DFT results

According to HSE06, tetragonal perovskite SnTiO3 has a theoretical bandgap energy of 2.23 eV. Measurements on SnTiO3 (R-3) find a band gap of 1.82 eV (powder, diffuse reflectance). According to HSE06, the (110) MgLa2Al surface [Fm-3m] (5.4 Å thin film) has a theoretical bandgap energy of 0.00 eV.